Computed values

In experiments on In4Se3 (Pnnm), the Young's modulus is 47 GPa (ultrasonic pulse-echo). We ran r2SCAN+rVV10 on In4Se3 (Pnnm, orthorhombic) and found that its modulus of rigidity (G) is 18 GPa and its Young's modulus of elasticity is 47 GPa.
We ran r2SCAN+U on BaMn4O12Sr3 (R-3m, rhombohedral) and found that its maximum local magnetic moment is 2.53 μ_B, its magnetisation μ0M is 0.00 T and its energy of the lowest non-ferromagnetic order relative to the ferromagnetic state is -65 meV per magnetic atom.
When CaCl6Cs2Sn (P4, tetragonal) is calculated with r2SCAN+rVV10, the modulus of rigidity (G) is 10 GPa and the Young's modulus of elasticity is 25 GPa.
When Cu2HfTe4Zn (P-42m, tetragonal) is calculated with HSE06, the total magnetic moment per atom is 0.00 Bohr magnetons per atom.
In the lab, HfS3Sn (Pnma) shows a density of 5.578 g/cm³ (orthorhombic, calculated from X-ray cell). When HfS3Sn (Pnma, orthorhombic) is calculated with HSE06+D3, the theoretical minimum direct energy gap is 1.42 eV, the bandgap calculated with spin–orbit coupling (SOC) is 1.41 eV, the ρ_calc is 5.82 g cm⁻³ and the decomposition energy ΔEd (compound minus competing phases) is -6 meV/atom.
We ran rev-vdW-DF2 on (NO)(SO2)(BF4) (P1) and found that its formation energy is -1.69 eV/atom.
When AgAs2AuTe2 (P21/c, monoclinic) (temperature: 600, bands: hse06, carriers: holes, doping: 19) is calculated with phonons at Γ and the response to a field (r2SCAN+rVV10), the total (electronic + ionic) dielectric constant passed to AMSET is 26.3 and the effective PO phonon energy ħω_PO is 12 meV.
We ran first-order quasi-harmonic phonons in HSE06 (with r2SCAN's k-mesh correction) on La2NiOs3 (R-3m, rhombohedral) and found that its HSE06 equilibrium volume at 300 K with phonon contributions is 18.63 Å³ per atom and its fraction of the positive contribution to thermal expansion canceled by modes with negative Grüneisen parameters at 300 K (HSE06) is 0.00 %.
When CaO28Si8SrTa4 (P1, triclinic) is calculated with r2SCAN, the total magnetic moment per atom is 0.00 Bohr magnetons per atom.
When the (0001) B3N3Sb2 surface (P321, trigonal) is calculated with r2SCAN+rVV10, the γ_surf is 0.12 J/m2.
In experiments on HfTiO4 (Pbcn), the density is 7.21 g/cm³. In experiments on HfTiO4 (orthorhombic, Pbcn), the optical gap is 3.42 eV (film, annealed, indirect allowed transition, XPS Hf:Ti 0.38:0.62, optical absorption). We ran r2SCANh on HfTiO4 (P-1) and found that its theoretical minimum direct energy gap is 4.72 eV, its bandgap calculated with spin–orbit coupling (SOC) is 4.60 eV, its ρ_calc is 7.46 g cm⁻³ and its decomposition energy ΔEd (compound minus competing phases) is 16 meV/atom.
We ran DD-RSH-CAM with spin-orbit coupling on BiSbO3 (P41) and found that its theoretical bandgap is 3.44 eV.
We ran r2SCAN+rVV10 on CuInHfSe3 (Cmcm) and found that its mean atomic volume is 22.6 Å³ per atom.
We ran Boltzmann transport at a constant relaxation time (r2SCAN's bands fitted to HSE06's, with spin-orbit coupling) on BiCuSeTe (R3m, rhombohedral) (temperature: 300, bands: hse06) and found that its undoped Seebeck coefficient at 300 K is -108 μV/K.
We ran phonons alone in r2SCAN, at 300 K on Sc2MgB6 (Cmmm) and found that its conduction-electron mean free path at 300 K calculated with r2SCAN plus any correction for spin-orbit interaction is 19.2 nm and its ρph(300 K) is 9.57 μΩ·cm.
When AsBiLa2O12V2 (C2/c, monoclinic) is calculated with r2SCAN, the formation energy is -2.66 eV/atom.
We ran r2SCAN on Cu5GePd4 (P-1, triclinic) and found that its theoretical bandgap is 0.00 eV.
We ran r2SCAN on C2NiY (Amm2, orthorhombic) and found that its formation energy is -0.43 eV/atom.
When chalcopyrite As2CdSi (start: r²SCAN, carriers: holes) is calculated with G₀W₀@r2SCAN, with spin-orbit coupling where it matters, at 300 K, the hole DOS effective mass (G0W0) is 0.29 m₀.
We ran r2SCAN+rVV10 on AgAlCuS4Zn (I-4, tetragonal) (wavelength: 1064, thickness: 10) and found that its lowest plasma energy ħω_p over all polarisations is 0.65 eV, its intermediate-to-maximum principal plasma frequency ratio is 1, its transparency bandwidth above the lowest plasmon energy is 0.00 eV, its reflectance (1064 nm) is 40 %, its localized surface plasmon resonance quality factor −ε1/ε2 at 1064 nm is 0.47 and its perceptual lightness L* is 42.
When Nb2Ge (Fddd) is calculated with r2SCAN, the total magnetic moment per atom is 0.00 Bohr magnetons per atom.
When SrAuO2 (C2/m) is calculated with r2SCAN, the mean atomic volume is 15.8 Å³ per atom.
When WO3 (P21/c) is measured, the size of the birefringence is 0.42 (single crystal, 298 K, maximum birefringence, modified Chaulnes method) and the refractive index is 2.3. When WO3 (R3c) is calculated with r2SCAN, of the electrons alone, at long wavelengths, the birefringence Δn is 0.136 and the refractive index is 2.306.
When Be3Si2 (P-3, trigonal) is calculated with r2SCAN, the total magnetic moment per atom is 0.00 Bohr magnetons per atom.
When MnNi3O6 (R3, rhombohedral) (double counting: following, bands: r2scan, kelvin: 600, wavelength: 633) is calculated with r2SCAN+DMFT at 600 K with no U on the anions, paramagnetic, at long wavelengths, the n(ω→0) from DMFT is 3.64.
We ran r2SCAN on the (11-21) FSY surface (P-6m2, hexagonal) and found that its γ_surf is 0.86 J/m2.
We ran HSE06 on CsSbSe2Te2 (P-1, triclinic) and found that its theoretical minimum direct energy gap is 1.81 eV and its bandgap calculated with spin–orbit coupling (SOC) is 1.47 eV.
When S8ScY6 (Fm-3m, cubic) is calculated with anisotropic Eliashberg theory in r2SCAN, the anisotropic Eliashberg Tc (r2SCAN, with any spin-orbit correction) is 0.3 K.
We ran r2SCAN+rVV10 on Ba3Co2F12 (Pn-3m, cubic) and found that its mean atomic volume is 15.0 Å³ per atom.
When CoCuAl3 (P3m1) is calculated with PBEsol, the electrical resistivity at 300 K is 12.8 μΩ·cm.
When AgCd2InS4 (I-4, tetragonal) is calculated with r2SCAN+rVV10, the total magnetic moment per atom is 0.00 Bohr magnetons per atom.
When the (211) ordered Ga0.25Al0.75As surface (I-42m, tetragonal) is calculated with r2SCAN, the γ_surf is 0.99 J/m2.